Computed values

Compound	Symmetry	System	observed	Theory	Remark	Magnetic moment [Bohr magnetons per atom]
MnCl₂	C2/m, #12	-	-	optB86b-vdW	-	0.00
SrMn₂As₂	P-3m1, #164	-2% (0001) biaxial strain	-	PBEsol	not the ground state	0.91
Ni₃SiC	Cmcm, #63	-	-	PBE	-	0.00
antiperovskite Mn₃GaC	-	(111)-layered antiferromagnetic order	Mn3GaC (Pm-3m): saturation moment per atom 0.6622 μB (powder, in a saturating field, 4.2 K, high-field magnetisation)	PBEsol	-	0.00
ScVIr₆B	F-43m, #216	-	-	PBE	-	0.05
SbMnSe₃	C2/m, #12	-	-	HSE06	-	0.00
Li₅Fe₂V₅O₁₂	C2, #5	-	-	PBE+U	-	0.08
TiP	P6₃/mmc, #194	-	-	LDA (VWN)	-	0.00
CoNiSi	F-43m, #216	lattice parameters set to PtNiSi values	-	r2SCAN	-	0.74
Fe2CoNi5	Pmmm	-0.8% biaxial strain in the (100) plane	-	PBE	-	1.28
MnFePt₃Ni₃	P-4m2, #115	+3% (001) biaxial strain, out-of-plane dimension fixed	-	r2SCAN	-	1.33
Mn₃Co₃Pt₂	P4mm, #99	+2.4% uniaxial deformation along [110]	-	LDA	not the ground state	1.96